Simulation summary

r²SCAN predicts that intermetallic NiRhBi$_{2}$ (space group P$\bar{3}$m1) has a volume-normalized absorption cross section of a small nanosphere in water (400–700 nm) of 16 μm²/μm³ and a volume-normalized absorption cross section of a small nanosphere in water (700–1350 nm) of 4.5 μm²/μm³.

r2SCAN+rVV10 predicts that C$_{11}$H$_{20}$N$_{2}$O$_{2}$ (space group Pc) has a mean Bader atomic volume of carbon of 7.7 Å^3, a mean Bader atomic volume of hydrogen of 6.7 Å^3, a mean Bader atomic volume of oxygen of 18.4 Å^3 and a mean Bader atomic volume of nitrogen of 14.3 Å^3.

r²SCAN gives HfZr2IrAu2Al3 (space group Amm2) an average partial charge on hafnium by Bader partitioning of 1.74 e, an average partial charge on zirconium by Bader partitioning of 1.69 e, an average partial charge on iridium by Bader partitioning of -4.20 e, an average partial charge on gold by Bader partitioning of -2.94 e and an average partial charge on aluminum by Bader partitioning of 1.65 e.

r²SCAN gives intermetallic Mg$_{3}$HfPt$_{2}$ (space group Pmc2$_{1}$) an intraband plasma frequency of 3.85 eV, an rms band velocity at the Fermi level of 4.69 ×10⁵ m/s, a λ × ρ$_{0}$ of 16.7 ×10⁻¹⁶ Ω m², a lowest free-carrier plasma energy of 2.82 eV, a largest principal value of ω$_{p}$ of 4.80 eV and a ρλ along the most favorable axis of 11.1 ×10⁻¹⁶ Ω m².

r²SCAN gives La$_{6}$TaO$_{12}$ (lanthanum tantalum oxide) (space group R$\bar{3}$) a normalized volume derivative of the magnetic moment, (V/M)(dM/dV) of 0.31 and a bulk modulus −V(∂P/∂V) of 135 GPa.

r2SCAN shifted to the HSE06 gap with spin–orbit coupling gives IrTe$_{2}$Br (space group R3m) a refractive index perpendicular to the c axis at 589 nm of 4.09 and a n$_{c}$(589 nm) of 4.56.

r2SCAN+rVV10 gives PtGeTe$_{4}$ (space group C2/m) an average partial charge on platinum by Bader partitioning of -0.41 e, an average partial charge on germanium by Bader partitioning of 0.38 e and an average partial charge on tellurium by Bader partitioning of 0.01 e.

r²SCAN gives Ru$_{2}$Ca$_{2}$As$_{2}$N (space group C2/m) an unscreened Drude plasma frequency ħω_p of 2.94 eV, a minimum principal-axis bare plasma energy ħω_p,min of 1.51 eV, a lowest plasmon frequency of 17.45 eV, a negative of the ratio of the real to the imaginary part of the permittivity at 633 nm of 0.03, a solar absorptance α$_{s}$ (opaque) of 51 % and a luminous transmittance of a 10 nm thick film of 33 %.

r2SCAN+rVV10 gives BaAlSbS4 (space group P21/m) a conduction-band density-of-states effective mass of 3.6 m0, a CB effective density of states at 300 K of 1.7e+20 per cm³, an energy offset of the second conduction band from the first of 0.23 eV, an effective hole mass of 2.0 m0, a hole DOS mass m$_{dh}$ of 5.1 m0 and an effective density of states in the valence band at 300 K of 2.9e+20 per cm³.

r2SCAN with spin–orbit coupling gives K$_{3}$ZnNO$_{3}$Cl$_{4}$ (space group Pnma) a SOC-corrected r2SCAN band gap of 3.99 eV.

r2SCAN+rVV10 predicts that Sr2Ge2Bi (space group P4/mbm) has a strontium 4d density of states at the Fermi energy per eV per strontium atom of 0.17, a germanium 4s density of states at the Fermi energy per eV per germanium atom of 0.024, a germanium 4p density of states at the Fermi energy per eV per germanium atom of 0.28, a bismuth 6s density of states at the Fermi energy per eV per bismuth atom of 0.037 and a bismuth 6p density of states at the Fermi energy per eV per bismuth atom of 0.19.

r²SCAN predicts that Ta2AlB (space group P63/mmc) has an unscreened Drude plasma frequency ħω_p of 4.24 eV, a lowest plasmon frequency of 20.60 eV, a solar absorptance α$_{s}$ (opaque) of 49 %, a luminous transmittance of a 10 nm thick film of 31 %, a width of the hyperbolic region of 0.00 eV and an interband ε$_{2}$ averaged over 800–2500 nm of 23.

r²SCAN gives intermetallic La$_{3}$GaSn$_{2}$ (space group Pnma) an average partial charge on lanthanum by Bader partitioning of 1.28 e, an average partial charge on gallium by Bader partitioning of -0.88 e and an average partial charge on tin by Bader partitioning of -1.47 e.

r2SCAN+rVV10 predicts that NaLaI$_{4}$ (sodium lanthanum iodide) (space group P2/m) has a number of electrons in occupied 5d states per La atom of 1.7, a number of electrons in occupied 4f states per La atom of 0.2, a La 4f-band center vs. VBM (occupied states) of -0.83 eV, a number of electrons in occupied 5p states per I atom of 5.4 and an I 5p-band center vs. VBM (occupied states) of -1.22 eV.

r²SCAN predicts that Ca4Pd3Au (space group Pmm2) has an average volume per atom of 23.7 Å^3/atom.

r2SCAN with spin–orbit coupling gives La$_{2}$Te$_{2}$S (space group Cmc2$_{1}$) a spin-orbit-induced spin splitting in the valence band of 17 meV, a k-linear spin-splitting coefficient of the valence band of 0.19 eV Å, a conduction-band spin splitting of 0.00 meV and a conduction-band spin-splitting coefficient α of 0.05 eV Å.

r2SCAN+rVV10 predicts that Zr$_{5}$P$_{2}$Te$_{4}$ (space group R$\bar{3}$m) has a calculated band gap E$_{g}$ of 0.00 eV.

r²SCAN gives AgAsOS (space group P21) a conduction-band density-of-states effective mass of 0.88 m0, a CB effective density of states at 300 K of 2.1e+19 per cm³, an energy offset of the second conduction band from the first of 0.26 eV, an effective hole mass of 1.2 m0, a hole DOS mass m$_{dh}$ of 2.1 m0 and an effective density of states in the valence band at 300 K of 7.5e+19 per cm³.

r2SCAN+U gives Na$_{4}$CoO$_{3}$ (sodium cobalt oxide) (space group Cc) a mean Bader atomic volume of sodium of 9.3 Å^3, a mean Bader atomic volume of cobalt of 18.2 Å^3 and a mean Bader atomic volume of oxygen of 20.2 Å^3.

r²SCAN predicts that CrNiAs (chromium nickel arsenide) (space group Pnma) has a net magnetization of 1.02 μB/atom. In the lab, CrNiAs (P-62m) shows a saturation moment per atom of 0.3713 μB (powder, 4.2 K, SQUID magnetometry).

r2SCAN+U+rVV10 gives InSnVBr$_{6}$ (indium tin vanadium bromide) (space group P312) a number of electrons in occupied 3d states per V atom of 3.6, a V 3d-band center vs. VBM (occupied states) of -1.50 eV, a number of electrons in occupied 4p states per Br atom of 5.4 and a Br 4p-band center vs. VBM (occupied states) of -3.16 eV.

r²SCAN gives intermetallic WRu$_{3}$Ga$_{2}$ (space group P4/mmm) a worst-axis ρ$_{0λ}$ of 32.1 ×10⁻¹⁶ Ω m².

r2SCAN+rVV10 gives CuInSb2Se5 (space group Cmc21) an average partial charge on copper by Bader partitioning of 0.42 e, an average partial charge on indium by Bader partitioning of 1.15 e, an average partial charge on antimony by Bader partitioning of 0.99 e and an average partial charge on selenium by Bader partitioning of -0.71 e.

r²SCAN predicts that intermetallic BaPdCuGa$_{2}$ (space group P4/nmm) has a volume-normalized absorption cross section of a small nanosphere in water (400–700 nm) of 28 μm²/μm³ and a volume-normalized absorption cross section of a small nanosphere in water (700–1350 nm) of 3.9 μm²/μm³.